DFT results

We ran r²SCAN on Sr2Sb2O2S3 [P-1] and found that its volume is 22.6 Å³/atom.
We ran r²SCAN on Mg2BeTeO6 [Pnma] and found that its volume is 10.0 Å³/atom.
When VAl [Cmmm] (without spin polarization) is calculated with r²SCAN, the volume is 14.0 Å³/atom.
We ran r²SCAN+rVV10 on Cs3Na2Cl5 [P-4m2] and found that its volume is 31.9 Å³/atom.
We ran r²SCAN+U on RbCr2F6 [P212121] and found that its volume is 17.1 Å³/atom.
When ordered Ga0.5Al1.5O3 [R3] is calculated with r²SCAN, the volume is 8.8 Å³/atom.
We ran r²SCAN on NdThOs3Si3 [Pmmn] and found that its volume is 18.7 Å³/atom.
We ran r²SCAN on Sc2Ni3GaSi4 [Ibam] and found that its volume is 14.1 Å³/atom.
When Fe2ClF5 [C2] is calculated with r²SCAN+U, the volume is 13.5 Å³/atom.
We ran r²SCAN+D4 on YbIrH7 [P-4] and found that its volume is 10.1 Å³/atom.
We ran r²SCAN+U on potassium hexafluorocobaltate(III) (K3CoF6) [P21/c] and found that its volume is 15.5 Å³/atom.
We ran r²SCAN on Ag4P2O7 [P1] and found that its volume is 14.2 Å³/atom.
When CrNiGe [Pnma] is calculated with r²SCAN, the volume is 13.4 Å³/atom.
We ran r²SCAN+U on BiMnO3 [Cc] and found that its volume is 12.5 Å³/atom.
When Ni3Fe2TcO8 [R-3m] is calculated with r²SCAN, the volume is 10.4 Å³/atom.
We ran r²SCAN on ordered RhIn0.5Al0.5 [P4/mmm] and found that its volume is 14.8 Å³/atom.
We ran r²SCAN+rVV10 on Au2Sc5F21 [P-1] and found that its volume is 15.5 Å³/atom.
When K3Au3As2 [R-3m] is calculated with r²SCAN+rVV10, the volume is 26.8 Å³/atom.
When LiScSe2 [R-3m] is calculated with GGA-PBE, the volume is 20.8 Å³/atom.
We ran r²SCAN on CePtSn [P-62m] and found that its volume is 23.2 Å³/atom. As measured, CePtSn (Pna21) has a volume of 23.07 Å³/atom (diffraction).
When double perovskite Gd2CoMnO6 is calculated with GGA-PBE, the volume is 11.3 Å³/atom.
We ran r²SCAN on Sr2Cu3O2(BO3)2 [C2/m] and found that its volume is 13.8 Å³/atom.
When lithium manganese(III) oxide (LiMnO2) [P-1] is calculated with r²SCAN+U+rVV10, the volume is 10.3 Å³/atom. Measurements on LiMnO2 (Pmmn) find a volume of 9.26 Å³/atom (diffraction).
We ran r²SCAN on MnBi4 [Cmmm] and found that its volume is 31.2 Å³/atom.